r2SCAN predicts that Pb₂SeTe in No. 166 ((0001) plane strained biaxially by +3%, remaining dimensions unchanged) has a lowest zone-centre optic mode frequency (negative when imaginary) of -50.85 1/cm. HSE06 predicts that SnHg₂SiAs₄ in No. 121 has an E_f of 0.0 eV/atom. PET-OMat-S (machine-learned potential) gives Ga₃In₂AsP₄ in No. 44 an isotropic shear modulus μ (Hill approximation) of 37.43 GPa, an E_Hill of 94.14 GPa, a Poisson's ratio (Voigt–Reuss–Hill average) of 0.258, an empirically predicted hardness H_V of 5.651 GPa, a longitudinal sound velocity v_l (polycrystalline) of 5.053 km/s and a speed of sound (shear waves, polycrystal) of 2.887 km/s. SCAN predicts that NaLuO2 in R3m (on the lattice of NaScO2) has a calculated energy band gap of 4.5 eV. r2SCAN gives AlSc₃N₄ in No. 221 (at a pressure of 8 GPa) (remark: without LO-TO splitting) a top zone-centre optical mode of 602 1/cm. r2SCAN predicts that YPO₂S in No. 156 has a cell volume per atom of 16 Å3/atom. PBEsol predicts that sodium ozonide in No. 4 (+1% uniaxial deformation along [001]) has a D(E) averaged from about 0.2 eV below to about 0.2 eV above E_F of 1.157 states/eV per atom. SevenNet-l3i5 (machine-learned potential) gives GaScBa in No. 129 (remark: doubtful: it relaxed to a cell whose proportions differ from the given one's by over 8%) an isotropic shear modulus μ (Hill approximation) of 12.50 GPa, an E_Hill of 32.39 GPa, a C11 of 53.07 GPa, a C12 of 16.32 GPa, a C13 of 21.68 GPa and a C33 of 25.74 GPa. r2SCAN+rVV10 predicts that ScGeSbTe₄ in No. 160 ((0001) plane strained biaxially by +3%, remaining dimensions unchanged) (remark: without LO-TO splitting) has a top zone-centre optical mode of 227 1/cm. r2SCAN gives Cs4TlCl5 in I4 (-1.2% uniaxial strain along [100]) a lowest zone-centre optic mode frequency (negative when imaginary) of 31.89 1/cm, a direction-averaged optical dielectric constant of 2.567 and a n_∞ (orientational average) of 1.602. sX-LDA gives InSc₂YN₄ in No. 47 ((010) plane strained biaxially by +2.25%, remaining dimensions unchanged) a calculated lowest direct bandgap of 1.512 eV. r2SCAN predicts that MnHfBa₂O₆ in No. 225 (remark: not the ground state) has an E_f of -3.1 eV/atom. PBEsol gives Pd₄Sc₃Li in No. 229 an E_f of -0.8 eV/atom. PET-OMAD-S (machine-learned potential) predicts that SrMg₂O₃ in No. 164 (remark: without LO-TO splitting) has a top zone-centre optical mode of 576 1/cm. r2SCAN gives Hf2Ti3Rh in R-3m a D(E) averaged from about 0.2 eV below to about 0.2 eV above E_F of 1.302 states/eV per atom, a Drude plasma energy ħω_p averaged over directions of 2.830 eV, an in-plane Drude plasma frequency of 2.727 eV, a ħω_p,c of 3.025 eV, a (ρλ)_avg over directions of 14.07 10⁻¹⁶ Ω m² and a ρλ perpendicular to the c-axis of 14.23 10⁻¹⁶ Ω m². PBEsol predicts that Zr₂S in No. 164 has a D(E) averaged from about 0.2 eV below to about 0.2 eV above E_F of 0.461 states/eV per atom, a mean Fermi speed of 3.278 10⁵ m/s, an isotropic shear modulus μ (Hill approximation) of 45.87 GPa, an E_Hill of 122.9 GPa, a C11 of 191.4 GPa and a C12 of 80.38 GPa. r2SCAN predicts that HgCd₄S₄Te in No. 119 has an electron effective mass m* of 0.10 m₀. GW (G0W0@r2SCAN) gives AlInS₂ in No. 2 a calculated energy band gap of 1.1 eV. MACE-MPA-0+D3(BJ) (machine-learned potential) gives NaZnP in P-6m2 an E_f of -0.4 eV/atom. r2SCAN gives Sn₂Al₂Mg₄CaSr in No. 38 (remark: without LO-TO splitting) a top zone-centre optical mode of 319 1/cm. rVV10 predicts that RuNO₂F₆ in No. 65 (at a pressure of 6 GPa) (remark: doubtful: it relaxed to a cell whose proportions differ from the given one's by over 8%) has a maximum atom-resolved spin moment of 1.740 μB. Measurements on CaMn3O6 (P21/c) find a volume of 10.85 Å³/atom (diffraction). r2SCAN gives CaMn3O6 in R3 a cell volume per atom of 11 Å3/atom. PBEsol gives InScY₂N₄ in No. 160 a cell volume per atom of 13 Å3/atom. PBEsol+DMFT gives MnGaSn in I4mm (+1% biaxial strain in the (001) plane) a highest long-lived on-site d-electron moment in the paramagnetic (PM) phase of 3.153 μB and a largest unscreened (instantaneous) d-shell local moment of 3.385 μB.